| Compound | Space group | System | Theory | Result | measured |
|---|---|---|---|---|---|
| Ti6PtGe | Pm-3 | - | DFT (PBEsol) | formation energy from the elements -0.6 eV atom⁻¹ | - |
| Y2Se3 | Fddd | - | hybrid DFT (HSE06) | calculated smallest valence-to-conduction band separation at the same k-point 2.11 eV | - |
| MgFeOF3 | Cc | - | r²SCAN+U | maximal altermagnetic spin-splitting energy 0.32 eV; average AM spin splitting 0.078 eV; energy of the lowest non-altermagnetic order relative to the lowest altermagnetic order 3.8 meV per magnetic atom | - |
| Ca2Ni4SiP3 | P4mm | - | DFT (r2SCAN) | bulk modulus B 123 GPa | - |
| BaHfS3 | P6_3/mmc | - | hybrid DFT (HSE06) | calculated smallest valence-to-conduction band separation at the same k-point 0.84 eV | - |
| NaRuGe4 | I4/mcm | - | DFT (r2SCAN) | bulk modulus B 49 GPa | - |
| Bi2CoMnO6 | P21/c | - | DFT (r2SCAN) | formation energy from the elements -1.5 eV atom⁻¹ | - |
| Ta4NiP | P4/nbm | treated as non-magnetic | r²SCAN+rVV10 | formation energy from the elements -0.6 eV atom⁻¹ | - |
| MgVO2 | I4_1/amd | - | r²SCAN+U | maximum magnetic moment on an individual atom 2.19 Bohr magnetons; μ0M 0.00 T; ferromagnetic stabilization energy relative to the lowest competing magnetic order -228 meV per magnetic atom | - |
| CuPS3 | C222_1 | - | r²SCAN, on the structure from r²SCANh, of the electrons alone, at long wavelengths | n (r²SCAN) 2.709; birefringence calculated with r²SCAN 0.371 | - |
| Rb2NaIrBr6 | Fm-3m | treated as non-magnetic | DFT (r2SCAN) | calculated energy gap 1.6 eV | - |
| RbBr3 | I4/mcm | - | hybrid DFT (HSE06) | calculated energy gap 3.0 eV | - |
| GdAgCuI5 | P-1 | - | DFT (r2SCAN) | calculated energy gap 1.5 eV | - |
| Mn2CrBr2Cl4 | Pnnm | - | r²SCAN+U+rVV10 | volume 24 Å^3/atom | - |
| PbF2 | P-62m | - | r²SCAN+rVV10 | volume 15 Å^3/atom | PbF2 (Fm-3m): volume = 17.46 Å³/atom (diffraction) |
| RbVO3 | Pbcm | - | r²SCAN+rVV10 | shear modulus 16 GPa; elastic modulus (E) 41 GPa | - |